BaSmFe2O5 [P4/mmm] by SevenNet-0 (machine-learned potential) (remark: without LO-TO splitting) → top optical phonon 454 cm⁻¹
PbCdSn2Se4 [P2/m] by PBEsol (remark: without LO-TO splitting) → top optical phonon 152 cm⁻¹
RuCoCuAl [P4mm] by PET-OMat-S (machine-learned potential) (remark: without LO-TO splitting) → top optical phonon 306 cm⁻¹
CoPtPdNi [P2/m] by MACE-MPA-0 (machine-learned potential) (remark: without LO-TO splitting) → top optical phonon 238 cm⁻¹
thiourea (CH4N2S) [Pnma], 3 GPa by HSE06+D3 (remark: without LO-TO splitting) → top optical phonon 3595 cm⁻¹ [observed: CH4N2S (Pnma) at ambient pressure: highest zone-centre phonon 3377 cm⁻¹ (powder, FTIR transmission)]
V2WSi6 [C222] by HSE06 (remark: without LO-TO splitting) → top optical phonon 471 cm⁻¹
InPbTeF [P4/nmm] by SevenNet-l3i5 (machine-learned potential) (remark: without LO-TO splitting) → top optical phonon 197 cm⁻¹
HfCo7 [P-6m2] by r2SCAN (remark: without LO-TO splitting) → top optical phonon 262 cm⁻¹
MgInCl5 [Immm] by SevenNet-l3i5 (machine-learned potential) (remark: without LO-TO splitting) → top optical phonon 429 cm⁻¹
Ce2AsCl2I [P4mm] by PET-OMat-S (machine-learned potential) (remark: without LO-TO splitting) → top optical phonon 237 cm⁻¹
Cs2ZrClBr5 [I4mm] by PBEsol (remark: without LO-TO splitting) → top optical phonon 299 cm⁻¹
V3Re2Al [P4/mmm] by PET-OMat-S (machine-learned potential) (remark: without LO-TO splitting) → top optical phonon 342 cm⁻¹
Cr5Ge [Cmmm] by SevenNet-l3i5 (machine-learned potential) (remark: without LO-TO splitting) → top optical phonon 286 cm⁻¹
Sc5C [R-3m] by MACE-MPA-0 (machine-learned potential) (remark: without LO-TO splitting) → top optical phonon 425 cm⁻¹
V4FeZn [P4/mmm] by PBEsol (remark: without LO-TO splitting) → top optical phonon 315 cm⁻¹
Pb3TaHf2O9 [P-3m1] by MACE-MPA-0 (machine-learned potential) (remark: without LO-TO splitting) → top optical phonon 695 cm⁻¹
K2SCl4I2 [I4/mmm] by PET-OMat-S (machine-learned potential) (remark: without LO-TO splitting) → top optical phonon 314 cm⁻¹
C5H4Cl2OS2 [C2/c] by HSE06+D3(BJ) (remark: without LO-TO splitting) → top optical phonon 3206 cm⁻¹
BaCa2ZnSnSiO8 [P3] by rigid-ion Morse (force field) (remark: without LO-TO splitting) → top optical phonon 885 cm⁻¹
Ta4CrMn3 [P4/mmm] by PET-OMat-S (machine-learned potential) (remark: without LO-TO splitting) → top optical phonon 297 cm⁻¹
LuIrAl [P-62m], (0001) biaxial strain, ε∥ = -3.6%, ε⊥ = 0 by PBEsol (remark: without LO-TO splitting) → top optical phonon 392 cm⁻¹
Na2NiH4 [I4/mmm] by PET-OMat-S (machine-learned potential) (remark: without LO-TO splitting) → top optical phonon 1457 cm⁻¹
Ga2BN3 [Imm2] by GAM (remark: without LO-TO splitting) → top optical phonon 860 cm⁻¹
Ca3Al2In4 [C2/m] by PBEsol (remark: without LO-TO splitting) → top optical phonon 264 cm⁻¹